crystal & case & theory & volume per atom [Å^3/atom] & experimental value \\
\hline
half-Heusler CoTiAs & - & PBE & 15 & - \\
perovskite barium stannate & +3% biaxial strain parallel to (111) & PBE & 15 & unstrained BaSnO3 (Pm-3m): volume = 13.87 Å³/atom (diffraction) \\